Calculated properties

PET-MAD-S 1.6 (machine-learned potential) run on scandium aluminum arsenide ScAlAs₂ (P-4m2) (remark: without LO-TO splitting) finished: maximum zone-center phonon frequency (no LO-TO splitting) = 344 cm⁻¹
GGA-PBEsol run on Nb6SnSb (Pm-3) finished: compression modulus = 183 GPa
HSE06 run on BAlN2 (P-4m2) finished: theoretical energy band gap = 4.40 eV
GGA-PBEsol run on lithium zinc fluoride LiZnF₃ (Pm-3m) finished: E_f = -2.32 eV/atom
PET-OMAD-S (machine-learned potential) run on hexagonal TaB₂ (remark: without LO-TO splitting) finished: maximum zone-center phonon frequency (no LO-TO splitting) = 777 cm⁻¹
GW (G₀W₀@PBE) run on marcasite-type FeP₂ (Pnnm) finished: theoretical energy band gap = 0.54 eV; vs experimental value: band gap 0.4 eV (C18)
PET-OMAD-S (machine-learned potential) run on AuCu3-type YIn3 (Pm-3m) finished: isotropic aggregate V_P = 3.624 km s⁻¹, transverse sound velocity v_t of the polycrystalline aggregate = 1.980 km s⁻¹, Θ_D (elastic) = 228.7 K
LDA run on magnesium cadmium telluride MgCd₂Te₃ (I-4m2) finished: orientationally averaged effective hole mass (harmonic average) = 0.229 m0
PET-OMAD-S (machine-learned potential) run on AlB2-type ZrB₂ (P6/mmm), under 2.5 GPa finished: C44 = 230.5 GPa, isotropic Poisson ratio (VRH) = 0.151, isotropic aggregate V_P = 8.960 km s⁻¹, transverse sound velocity v_t of the polycrystalline aggregate = 5.744 km s⁻¹, Θ_D (elastic) = 873.0 K; vs experimental value: ZrB2 (P6/mmm) at ambient pressure: Poisson's ratio 0.144 (298 K), Debye temperature 585 K; ZrB2 (hexagonal, P6/mmm) at ambient pressure: C44 248 GPa
GGA-PBEsol run on rock-salt RbF (Fm-3m), at 1 GPa finished: m_e* = 0.46 m0
PBEsol0 run on intermetallic TiNiSn (F-43m), in the HfNiSn lattice finished: theoretical smallest valence-to-conduction band gap at the same k-point = 2.174 eV, maximum local spin moment = 0.000 μB
PET-OMAD-S (machine-learned potential) run on PbCdSe2 (R-3m) (remark: without LO-TO splitting) finished: maximum zone-center phonon frequency (no LO-TO splitting) = 157 cm⁻¹
GGA-PBEsol run on ordered Sc₀.₅In₀.₅N (R-3m) finished: average volume per atom = 11.9 Å^3/atom
GGA-PBEsol run on GaAlP2 (P-4m2) finished: a = 3.859 angstrom, unit-cell parameter c = 5.450 angstrom, theoretical density = 3.246 g/cc, average distance from each atom to its closest neighbor = 2.361 angstrom
WC run on rock-salt ScN, under biaxial strain of +2.25% in the (001) plane (remark: without LO-TO splitting) finished: maximum zone-center phonon frequency (no LO-TO splitting) = 352 cm⁻¹; vs experimental value: ScN (Fm-3m): highest zone-centre phonon 340.7 cm⁻¹ (film, spectroscopic ellipsometry)
mBJ run on MoSi2-type OsAl₂, under biaxial strain of +0.5% in the (110) plane finished: theoretical smallest valence-to-conduction band gap at the same k-point = 1.296 eV
r²SCAN run on Ti₂CGe MAX phase, under 6 GPa finished: average volume per atom = 12.9 Å^3/atom
r²SCAN run on zinc-blende LiBr finished: theoretical density = 2.910 g/cc, average distance from each atom to its closest neighbor = 2.525 angstrom, a = 5.831 angstrom, avg. NN distance at the Li site (4 neighbors) = 2.525 angstrom; vs experimental value: LiBr (Fm-3m): density 3.48 g/cm³
LDA run on silver gold iodide AgAuI₂ (I4/mcm) (remark: without LO-TO splitting) finished: maximum zone-center phonon frequency (no LO-TO splitting) = 167 cm⁻¹
GGA-PBEsol run on VNbCB (R3m) finished: compression modulus = 278 GPa
GGA-PBE run on cadmium telluride CdTe (Cmc2₁) finished: m_e* = 0.06 m0; vs experimental value: CdTe (phase not stated): electron mass 0.096 m_e (at Γ)
GFN1-xTB (tight binding) run on fcc Ir (Fm-3m), under biaxial strain of -1.5% in the (001) plane finished: strain energy E_s = 8.323 meV per atom, direction-averaged in-plane stress σ_ip (positive for tension) = -6.212 GPa
GGA-PBEsol run on rock-salt CaO (Fm-3m), at 8 GPa (remark: without LO-TO splitting) finished: maximum zone-center phonon frequency (no LO-TO splitting) = 318 cm⁻¹; vs experimental value: CaO (Fm-3m) at ambient pressure: highest zone-centre phonon 295 cm⁻¹ (infrared dielectric response)
GGA-PBE run on intermetallic Ti₂Ga (P6₃/mmc) finished: electronic DOS in a window of about ±0.2 eV centered on the Fermi energy = 1.167 states/eV per atom